Computed values

CsErCdTe3 in Cmcm by DFT (PBEsol) → V/N 36.0 A^3/atom; vs observed: volume 36.59 Å³/atom (293 K, diffraction)